Simulation summary

| crystal | symmetry | case | lab value | theory | remark | result |
|---|---|---|---|---|---|---|
| Ga5N2P2As | R3m | - | - | TPSS | doubtful: it includes the strain energy of another functional's geometry | formation energy -0.16 eV/atom |
| Sr2RuPbO6 | C2/m | - | - | PBE | - | formation energy -1.71 eV/atom |
| Pt-Ag-Zn compound Pt2AgZn | Pmmm | neutral vacant zinc site (Va(Zn)), under +1% of biaxial strain in the (100) plane ({100} on the underlying tetragonal axes), 32-atom cell | - | r²SCAN | - | density of states within about 0.4 eV of the Fermi level 0.402 states/eV per atom |
| InSb3Se3Te3 | Cm | - | - | LDA | doubtful: it includes the strain energy of another functional's geometry | formation energy -0.20 eV/atom |
| BeCd2ZnSe4 (beryllium cadmium zinc selenide) | Pm | - | - | PBE | - | volume 24.8 Å³/atom |
| cubic perovskite BaZrO3 | - | - | band gap = 4.8 eV (cubic perovskite, powder, UV-visible spectroscopy) | PBE0@PBE | - | computed widest gap near the Fermi level 5.686 eV; computed gap between filled and empty levels 5.686 eV |
| Si2GeN4 | P21/m | neutral oxygen at an interstitial site (O(i)), 28-atom cell | - | PBEsol | - | largest shift of a host atom 0.163 Å |
| Al-Fe compound AlFe | Pm-3m | (110) slab, 10.1 Å film | - | PBEsol | - | magnetic moment 0.62 μB/atom |
| Pt-Sn compound Pt2Sn3 | P63/mmc | - | - | LDA | - | density of states within about 0.2 eV of the Fermi level 0.331 states/eV per atom |
| Ru-Ni compound RuNi | - | (110)-cut slab, about 9 Å thick ({100} on the underlying cubic axes), with Fe for the outermost Ru | - | PW91 | - | work function 4.04 eV |
| ordered ZnSe0.5Te0.5(11-20) | P3m1 | 8.4 Å film | - | r²SCAN | - | surface energy 0.26 J/m2 |
| Hf8C5 (hafnium carbide) | R-3m | titanium substituting for hafnium (Ti(Hf)) (3-fold site), 1 in 16 | - | PBEsol | - | density of states within about 0.4 eV of the Fermi level 0.406 states/eV per atom |
| LaYTa2O8 (lanthanum yttrium tantalum oxide) | C2 | neutral hydrogen at an interstitial site (H(i)), 24-atom cell, from the pure elements | - | LAK | doubtful: it includes the strain energy of another functional's geometry | formation energy 2.67 eV |
| Al2PBi | R-3m | Hf substituting for Al, under -1.2% of biaxial strain in the (0001) plane, 12.5% Hf | - | TPSS | - | density of states within about 0.4 eV of the Fermi level 0.471 states/eV per atom |
| Zn2CdS3 | Cmc21 | (100) surface, 17.8 Å film | - | PBE | - | electron affinity 4.21 eV |
| ZrTe2 (zirconium telluride) | P-3m1 | neutral vacant tellurium site (Va(Te)), 27-atom cell | - | PBE+D3(BJ) | - | mean outward shift of the defect site's first shell of neighbours 0.262 Å; largest shift of a host atom 0.266 Å |